Computed values

Ti2InN (P63/mmc) / DFT-r2SCAN / lattice constant a: 3.071 Å / lattice constant c: 14.016 Å [experiment: a = 3.074, c = 13.975 Å (powder XRD)]
Ga₀.₇₅Sc₀.₂₅N:Lu (16.7 cat%), layered hexagonal structure with the layers fixed flat, zero stress, one Ga₂₈Sc₁₂Lu₈N₄₈ special quasirandom structure (SQS) / DFT-PBEsol (remark: not checked against measurements) / lattice constant a: 3.514 Å / lattice constant c: 4.587 Å
planar-constrained layered hexagonal phase of AlN with boron occupying entire c-axis columns at a cation fraction of 25%, no external stress, supercell composition Al₃₆B₁₂N₄₈ / r²SCAN+rVV10 (remark: not checked against measurements) / lattice constant a: 3.062 Å / lattice constant c: 4.461 Å
wurtzite AlN with 25% Mg and 8.33% Mo on the cation sublattice, zero stress, one Al₃₂Mg₁₂Mo₄N₄₈ special quasirandom structure (SQS) / DFT-PBEsol (remark: not checked against measurements) / lattice constant a: 3.213 Å / lattice constant c: 5.042 Å
polar Pca2₁ phase of ZrO₂ with 3.12 cat.% Mg and compensating vacancies on 1.56% of O sites, (001) film, -1% epitaxial strain, one Zr₃₁MgO₆₃ SQS supercell / DFT-PBEsol (remark: not checked against measurements) / lattice constant a: 5.195 Å / lattice constant b: 4.998 Å / lattice constant c: 5.115 Å
wurtzite Al₀.₇₅Sc₀.₂₅N with 2.08% Ca on the cation sublattice and 2.08% O on the anion sublattice, zero stress, one Al₃₅Sc₁₂CaN₄₇O special quasirandom structure (SQS) / DFT-PBEsol (remark: not checked against measurements) / lattice constant a: 3.237 Å / lattice constant c: 5.003 Å
tetragonal ditungsten nitride (W₂N) (No. 141) / DFT-r2SCAN / lattice constant a: 4.288 Å / lattice constant c: 7.860 Å
sphalerite-type ZnO with Ca occupying 8.33% of the cation sublattice, zero stress, one Zn₄₄Ca₄O₄₈ special quasirandom structure (SQS) / DFT-PBEsol (remark: not checked against measurements) / lattice constant a: 4.594 Å
polar orthorhombic ZrO₂ (space group 29) with a cation-site Ge fraction of 6.25%, (111) film, +1% epitaxial strain, one Zr₃₀Ge₂O₆₄ SQS supercell / DFT (LDA) (remark: not checked against measurements) / lattice constant a: 5.259 Å / lattice constant b: 5.006 Å / lattice constant c: 5.025 Å
wurtzite Al₀.₇₅Sc₀.₂₅N doped with Ge (12.5% of cation sites), charge-compensated by cation vacancies (4.17% of cation sites), zero stress, one Al₂₈Sc₁₂Ge₆N₄₈ special quasirandom structure (SQS) / r²SCAN+rVV10 (remark: not checked against measurements) / lattice constant a: 3.236 Å / lattice constant c: 4.999 Å
scandium-doped wurtzite GaN (50% of cation sites) with dopants only in alternate basal planes, no external stress, supercell composition Ga₂₄Sc₂₄N₄₈ / r²SCAN+rVV10 / lattice constant a: 3.362 Å / lattice constant c: 5.231 Å
layered hexagonal (held flat) Ga0.75Sc0.25N with compensating vacancies on 2.08% of the cation sites and compensating vacancies on 2.08% of the N sites, zero stress, one Ga₃₅Sc₁₂N₄₇ special quasirandom structure (SQS) / DFT-PBEsol / lattice constant a: 3.419 Å / lattice constant c: 4.577 Å
polar Pca2₁ phase of Hf₀.₅Zr₀.₅O₂ with 6.25 cat.% Gd and compensating vacancies on 1.56% of O sites, (001) film, 0% epitaxial strain, one Hf₁₅Zr₁₅Gd₂O₆₃ SQS supercell / DFT-PBEsol (remark: not checked against measurements) / lattice constant a: 5.259 Å / lattice constant b: 5.053 Å / lattice constant c: 5.088 Å
GaN:Lu (16.7 cat%), layered hexagonal structure with the layers fixed flat, film constrained in plane to the (0001) net of the wurtzite phase, equibiaxial strain +2%, alloy modeled by one Ga₄₀Lu₈N₄₈ SQS / DFT (LDA) (remark: not checked against measurements) / lattice constant a: 3.302 Å / lattice constant c: 4.796 Å
Si-doped rocksalt GaN with Si on 18.8% of cation sites and charge-compensating cation vacancies on 6.25%, zero stress, one Ga₃₆Si₉N₄₈ special quasirandom structure (SQS) / DFT (LDA) (remark: not checked against measurements) / lattice constant a: 4.136 Å
planar-constrained layered hexagonal phase of AlN with 8.33% of the cations replaced by Mg and 8.33% of the anions by O, zero stress, one Al₄₄Mg₄N₄₄O₄ special quasirandom structure (SQS) / r²SCAN+rVV10 (remark: not checked against measurements) / lattice constant a: 3.303 Å / lattice constant c: 4.151 Å
wurtzite AlN with 8.33% Mg and 8.33% Hf on the cation sublattice, zero stress, one Al₄₀Mg₄Hf₄N₄₈ special quasirandom structure (SQS) / DFT-PBEsol (remark: not checked against measurements) / lattice constant a: 3.180 Å / lattice constant c: 5.004 Å
(Ca, Hf) co-doped layered hexagonal AlN with 16.7% Ca and 16.7% Hf on the cation sites, layers held flat, zero stress, one Al₃₂Ca₈Hf₈N₄₈ special quasirandom structure (SQS) / DFT-PBEsol (remark: not checked against measurements) / lattice constant a: 3.485 Å / lattice constant c: 4.377 Å
Al₀.₆₇Sc₀.₃₃N:La (4.17 cat%), layered hexagonal structure with the layers fixed flat, zero stress, one Al₃₀Sc₁₆La₂N₄₈ special quasirandom structure (SQS) / DFT-r2SCAN (remark: not checked against measurements) / lattice constant a: 3.470 Å / lattice constant c: 4.384 Å
wurtzite Al₀.₆₇Sc₀.₃₃N with 4.17% Mg on the cation sublattice and 4.17% O on the anion sublattice, zero stress, one Al₃₀Sc₁₆Mg₂N₄₆O₂ special quasirandom structure (SQS) / DFT-HSE06 (remark: not checked against measurements) / lattice constant a: 3.280 Å / lattice constant c: 4.961 Å
rock-salt GaN doped with 50 at.% Er (cation basis), zero stress, one Ga₂₄Er₂₄N₄₈ special quasirandom structure (SQS) / DFT-PBEsol (remark: not checked against measurements) / lattice constant a: 4.618 Å
Al₀.₆₇Sc₀.₃₃N:Gd (2.08 cat%), layered hexagonal structure with the layers fixed flat, zero stress, one Al₃₁Sc₁₆GdN₄₈ special quasirandom structure (SQS) / DFT-r2SCAN (remark: not checked against measurements) / lattice constant a: 3.452 Å / lattice constant c: 4.306 Å
spinel copper cobalt sulfide / DFT-r2SCAN / lattice constant a: 9.428 Å [experiment: a = 9.48 Å (spinel (H1_1))]
rutile TiO2 with 1 Al for Ti and 1 interstitial H in 8 formula units, lowest arrangement found, (101) film clamped to the lattice of IrO2, space group P1, the ideal rutile cell's axes / DFT-PBEsol (remark: not checked against measurements; for one orientation of the dopants) / lattice constant a: 4.686 Å / lattice constant b: 4.413 Å / lattice constant c: 2.942 Å / volume per formula unit: 30.42 Å³ / largest deviation of a cell angle from 90°: 0.8 degrees